Calculated properties

wurtzite-derived Mg2PN3 was studied in DFT-HSE06, where its calculated band gap equals 5.10 eV. Measurements on Mg2PN3 (Cmc21) find a band gap of 5.0 eV (powder, diffuse reflectance).

Sc3ZrN4 (Cmmm) was studied in DFT-r2SCAN, where its calculated band gap equals 0.00 eV.

Within TM, trigonal W2Ta2S7Se (P3m1) is found to have a calculated band gap of 0.00 eV.

Within HISS+SOC, orthorhombic Hf3CN2 (Immm) (cell parameters taken from Hf3BN2) is found to have a calculated band gap of 0.00 eV.

orthorhombic Ti6Cd2Cu (Fmmm) was studied in DFT-r2SCAN, where its calculated band gap equals 0.00 eV.

Within vdW-DF-C09, CaLaRuCu (Amm2) is found to have a calculated band gap of 0.00 eV.

ZrNi2Si2 (I4/mmm) (+2.4% biaxial strain in the (001) plane) was studied in DFT (LDA), where its calculated band gap equals 0.00 eV.

orthorhombic Hf3TiC2N2 (Pmm2) was studied in DFT-r2SCAN, where its calculated band gap equals 0.00 eV.